DFT results

Compound & Space group & Case & Method & Remark & Result & observed \\
\hline
Fe3Ge & Pm-3m & +2% uniaxial strain along [001] & MACE-MPA-0 (machine-learned potential) & - & energy difference ΔE with respect to the unstrained lattice 1.306 meV atom⁻¹; applied uniaxial stress (σ > 0 for tension) 1.747 GPa & - \\
Sn$_{8}$PtPd$_{5}$ & No. 10 & - & DFT (PBEsol) & - & electronic density of states near the Fermi level (within about 0.4 eV) 0.354 states/eV per atom & - \\
PbCaK$_{2}$Cl$_{6}$ & No. 225 & - & DFT (PBEsol) & - & average electron effective mass 0.68 m_0 & - \\
α-MoB$_{2}$ & - & +1% strain applied along the [1$\bar{1}$00] axis & v2-sregTM & - & electronic density of states near the Fermi level (within about 0.2 eV) 0.499 states/eV per atom; mean Fermi speed 6.403 10⁵ m/s & - \\
ordered PbMg$_{3}$Se$_{2}$Te$_{1.5}$S$_{0.5}$ & No. 42 & - & HSE06 hybrid DFT & - & V/N 31.3 Å³ per atom & - \\
Ag$_{4}$Pt$_{5}$Rh & No. 123 & - & r2SCAN meta-GGA & - & mass density 15.82 g/cm^3; nearest-neighbor distance averaged over all atoms 2.748 Å; cell length a 2.765 Å; c 20.73 Å; average of the 12 shortest interatomic distances from the Ag site 2.845 Å & - \\
Al$_{4}$Ru$_{2}$PtCo & No. 99 & - & SevenNet-0 (machine-learned potential) & - & V/N 13.3 Å³ per atom & - \\
AlAgS$_{2}$ & No. 33 & -1.5% strain applied along the [001] axis & r2SCAN meta-GGA & doubtful & orientationally averaged effective hole mass (harmonic average) 1.555 m_0 & - \\
VTaNb$_{3}$N$_{5}$ & No. 8 & - & optB88-vdW & doubtful: the average over energy may be far from the value at the Fermi level itself, and can even change the other way & electronic density of states near the Fermi level (within about 0.2 eV) 0.140 states/eV per atom & - \\
WSnBa$_{2}$S$_{6}$ & No. 31 & - & r2SCAN meta-GGA & - & mass density 4.907 g/cm^3; nearest-neighbor distance averaged over all atoms 2.557 Å; cell length a 6.930 Å; cell length b 6.803 Å; c 11.05 Å; average of the 6 shortest interatomic distances from the W site 2.452 Å & - \\
Ti$_{2}$BaO$_{5}$ & No. 62 & [010] axis strained by +1.6%, remaining dimensions unchanged & r2SCAN meta-GGA & - & nearest-neighbor distance averaged over all atoms 1.945 Å; shortest Ba–neighbor distance in the first coordination shell 2.744 Å; first-shell Ba bond distance (max.) 3.094 Å & - \\
AlMo$_{3}$C$_{2}$ MAX phase & - & - & HSE06 hybrid DFT & - & theoretical bandgap 0.00 eV & - \\
ordered Ga$_{0.5}$Al$_{0.5}$P$_{0.625}$As$_{0.375}$ & No. 25 & - & PBEsol+D3(BJ) & - & V/N 20.9 Å³ per atom & - \\
Ga$_{2}$Si$_{2}$O$_{7}$ & No. 12 & -1.2% strain applied along the [001] axis & TASK & - & orientationally averaged effective hole mass (harmonic average) 1.751 m_0 & - \\
ordered HfTiHgAl$_{0.5}$Ga$_{0.5}$ & No. 25 & - & HSE12 & - & theoretical bandgap 0.00 eV & - \\
Ca2NbN3 & C2/c & - & DFT (PBEsol) & doubtful & average electron effective mass 1.07 m_0 & - \\
Lu$_{2}$S$_{3}$ & No. 62 & fixed Sb$_{2}$S$_{3}$ cell & HSE06+D3(BJ) & - & strong-absorption edge at α = 10 × 10⁴ cm⁻¹ 3.364 eV; reflectivity R(λ = 589 nm) 22.64 %; n at 589 nm 2.815; n at 193 nm 2.368; imaginary part of the refractive index at 193 nm 2.225 & - \\
Mg$_{3}$Ir$_{4}$Fe & No. 123 & - & MACE-MPA-0 (machine-learned potential) & - & elastic constant C$_{44}$ 105.9 GPa; Poisson's ratio (Hill) 0.300; longitudinal wave speed c$_{L}$ in a polycrystal 4.710 km/s; polycrystalline transverse sound velocity 2.519 km/s; θ$_{D}$ from elastic constants 342.4 K & - \\
RhRb$_{5}$SeO$_{2}$ & No. 123 & - & BEEF-vdW & - & K$_{0}$ 19 GPa & - \\
Mo$_{4}$TaTi & No. 65 & - & DFT (PBEsol) & - & V/N 15.7 Å³ per atom & - \\
PdZrSi & No. 62 & - & r2SCAN meta-GGA & - & cell length a 6.636 Å; cell length b 3.900 Å; c 7.612 Å; mass density 7.612 g/cm^3; nearest-neighbor distance averaged over all atoms 2.577 Å; shortest Zr–neighbor distance in the first coordination shell 2.761 Å & a = 6.59, b = 3.89, c = 7.57 Å (quoted from experiment, on the paper's own axes) \\
Pt$_{9}$MnSc$_{2}$ & No. 139 & I4/mmm-ordered, unlike-pair fraction 56% & PBEsol+DMFT & - & largest lasting magnetic moment of any d shell in the paramagnetic regime 3.992 μB; largest instantaneous d-shell magnetic moment 4.087 μB & - \\
BiIn & No. 187 & - & r2SCAN+D3(BJ) & doubtful: it relaxed to a cell whose proportions differ from the given one's by over 8% & V/N 28.7 Å³ per atom & BiIn (P4/nmm): volume 29.88 Å³/atom (diffraction) \\
GaBN$_{2}$ & No. 156 & biaxial ε$_{∥}$ = -1%, (0001) plane & GW (G0W0@r2SCAN) & - & theoretical smallest direct gap 4.920 eV & - \\